crystal; space group; system; theory; remark; result; lab value
Zn4Ag (110); No. 87; 4.3 Å film; PBEsol; -; surface energy 1.14 J/m2; -
HgRb2GeSe4 (001); No. 121; 6.9 Å film; PBEsol; -; surface energy 0.58 J/m2; -
Cs2PtF6; P-3m1; -; HSE06; -; "lattice constant a 6.288 Å; lattice constant c 5.131 Å; density 5.433 g/cm³; mean distance to the nearest neighbour 2.220 Å; shortest distance between two atoms 1.946 Å"; a = 6.225, c = 5.018 Å (298 K, powder X-ray diffraction)
Sn2Sr2Se3S; No. 8; -; PBEsol; -; energy of mixing from SrSnS2 and SrSnSe2 in the Cm structure -3.431 meV/atom; -
Mg3HgTe2Se2; Cmm2; -; r2SCAN; -; elastic Debye temperature 191.7 K; -
In3Ag8 (100); No. 12; 13.5 Å film; PBEsol; -; work function 4.23 eV; -
Sc2Rh4Pt2B; I4/mmm; (101) surface, 4.6 Å film; r2SCAN; -; work function 4.78 eV; -
Sc2AgCd; Pmma; -; PBEsol; -; volume 20.2 Å³/atom; -
SrO2; Immm; (001) surface, 9.7 Å film; HSE06; -; surface energy 0.66 J/m2; -
CoKCl3; -; (10-10) surface slab, about 12 Å thick (on the ordered crystal's own axes); HSE06; doubtful; electron affinity 2.71 eV; -
SnPd9Hf2; No. 123; Ag on the Pd site (site 1 of 4), 1 in 18; r2SCAN+SOC; -; substitution energy 1.05 eV; -
LiSeAsS; No. 8; -; PBEsol; -; "lattice constant a 5.330 Å; lattice constant b 5.295 Å; lattice constant c 5.561 Å"; -
Al4Pt2Ru (0001); No. 166; 13.7 Å film; PBEsol+DMFT; -; theoretical band gap 0.00 eV; -
InMg3Zn2Nb6; No. 107; -; r2SCAN; -; formation energy 0.04 eV/atom; -
RhAsTe (100); No. 29; 9.2 Å film; r2SCAN; doubtful: the gap is so narrow that the bands may be crossed or inverted; theoretical smallest direct gap 0.343 eV; -
Sr2CeIrO6; P21/c; -; HSE06; doubtful; theoretical band gap 1.14 eV; band gap 0.3 eV (activation fit to high-temperature resistivity)
ZrFeBr6; No. 12; In on the Fe site, 1 in 4; HSE06; -; "theoretical widest gap near the Fermi level 2.810 eV; theoretical gap between filled and empty levels 0.274 eV; net spin moment of the cell 5 μB; largest spin moment on one atom 3.717 μB"; -
orthorhombic perovskite VCaO3 (100); -; 5.3 Å film; PBEsol; -; work function 2.81 eV; -
SiGe3S4; No. 5; -; EV93; doubtful; mean electron effective mass 0.22 m_e; -
ZnHg2Cd2S5 (010); No. 8; 6.1 Å film; PBEsol; -; surface energy 0.39 J/m2; -
rh-In2O3; -; Li on the In site, 6.25% Li; r2SCAN; -; "lattice constant a 5.492 Å; lattice constant c 14.57 Å; mean distance from the doped site to its 6 nearest neighbours 2.246 Å; change in volume per atom -0.530 %"; -
MgCd3Se3Te; P3m1; (11-20) surface, 8.7 Å film; HSE06; -; electron affinity 3.74 eV; -
K2VBr6; Fm-3m; (111) surface, 5.9 Å film; r2SCAN+SOC; -; surface energy 0.07 J/m2; -
RuMg2H6; No. 225; neutral Ru-site vacancy, 72-atom cell; r2SCAN; -; "net spin moment of the cell 2 μB; largest spin moment on one atom 0.134 μB"; -
Al3Rh3Ir2CoTi3; No. 44; -; MACE-MPA-0 (machine-learned potential); doubtful: it relaxed to a cell whose proportions differ from the given one's by over 8%; formation energy -0.92 eV/atom; -
NiMg5; No. 189; Pt on the Ni site, 1 in 6; PBEsol; -; substitution energy -1.96 eV; -
InIr2Ti2; No. 127; neutral antisite In on the Ir sublattice, 40-atom cell, from the pure elements; PBEsol; -; formation energy 1.39 eV; -
RuZrBa2O6; No. 225; neutral antisite Zr on the Ba sublattice, 30-atom cell; LDA; -; "density of states within about 0.4 eV of the Fermi level 0.404 states/eV per atom; spin polarisation near the Fermi level -41.11 %; net spin moment of the cell 3.527 μB; largest spin moment on one atom 0.969 μB"; -
rocksalt KBr (001); -; 9.8 Å film; WC; -; ionization energy 5.99 eV; KBr (Fm-3m): ionisation energy 8.37 eV (photoelectric threshold)
ZnNb2Hf2 (110); No. 139; 4.7 Å film; HSE06; doubtful; work function 4.37 eV; -
RuY2Ca (110); No. 123; 4.8 Å film; rev-vdW-DF2; doubtful: it includes the strain energy of another functional's geometry; surface energy 0.95 J/m2; -
Ti2HfTe6; No. 162; -; PET-OMat-S (machine-learned potential); doubtful: it includes the strain energy of another functional's geometry; energy of mixing from TiTe2 and HfTe2 in the P-3m1 structure 9.491 meV/atom; -